Simulation summary

With PET-OMat-S+D3(BJ) (machine-learned potential), we obtain for ScInN2 in P4/mmm (-1.5% uniaxial strain along [001]) an energy relative to the unstrained structure of 2.198 meV atom⁻¹ and a uniaxial stress (+ tensile, − compressive) of -3.932 GPa. With r2SCAN, we obtain for Ni8Ge5Si3 in Pm a DOS within ~0.4 eV of EF of 0.290 states/eV per atom. With LDA, we obtain for a two-dimensional crystal of CoCl2 (+3.6% biaxial strain in its plane) a WF of 5.98 eV. With HSE06@PBE, we obtain for Cd3SeTe2 in P3m1 (at 6 GPa) a theoretical Eg of 1.22 eV. Calculations on Sr2ZnN2 in I4/mmm (-1% biaxial strain in the (001) plane) with PBEsol (remark: without LO-TO splitting) yield a highest Γ-point phonon frequency of 659 cm-1. Calculations on Cu3Au-type SnPd3 with MACE-MPA-0 (machine-learned potential) yield a GH of 56.51 GPa, a Hill-averaged Young's modulus of 150.3 GPa, an elastic constant C11 of 204.0 GPa, an elastic constant C12 of 119.6 GPa, an elastic constant C44 of 68.72 GPa and an isotropic Poisson ratio (VRH) of 0.330. With EAM (force field), we obtain for Fe2Pt3Pd3 in P4mm a cell volume per atom of 13.9 A^3/atom. With PET-OMat-S (machine-learned potential), we obtain for WC-type NbN (at 12 GPa) a cell volume per atom of 10.7 A^3/atom. When NbN (P-6m2) at ambient pressure is measured, the volume is 10.44 Å³/atom (diffraction). With PBE, we obtain for Pb2CGe in P-4m2 a compression modulus of 49 GPa. With MACE-MPA-0 (machine-learned potential), we obtain for PdCo2B in Pnma (remark: without LO-TO splitting) a highest Γ-point phonon frequency of 533 cm-1. Calculations on 2H-SiC in P63mc (-1.5% uniaxial strain along [11-20], other dimensions held) with PBEsol yield a lowest optical-branch frequency at the BZ center (negative for an imaginary mode) of 251.6 cm-1. Calculations on GaAl2B3N6 in P3m1 with MACE-MPA-0 (machine-learned potential) yield an enthalpy of formation of -0.80 eV/atom. With r2SCAN+rVV10, we obtain for CrB in Cmcm (-2% uniaxial strain along [010]) a DOS within ~0.2 eV of EF of 0.605 states/eV per atom, an average vF of 3.625 10⁵ m/s, an energy relative to the unstrained structure of 6.236 meV atom⁻¹ and a uniaxial stress (+ tensile, − compressive) of -12.39 GPa. With LDA, we obtain for AsGaAl2N4 in Pm an enthalpy of formation of -0.81 eV/atom. Calculations on InGa2Al3N6 in P3m1 (-3% uniaxial strain along [0001], other dimensions held) with PBEsol yield an energy relative to the unstrained structure of 12.00 meV atom⁻¹ and a uniaxial stress (+ tensile, − compressive) of -10.92 GPa. Calculations on FeCo2Ni4Ag in Pmm2 with MACE-MPA-0 (machine-learned potential) yield an enthalpy of formation of 0.13 eV/atom.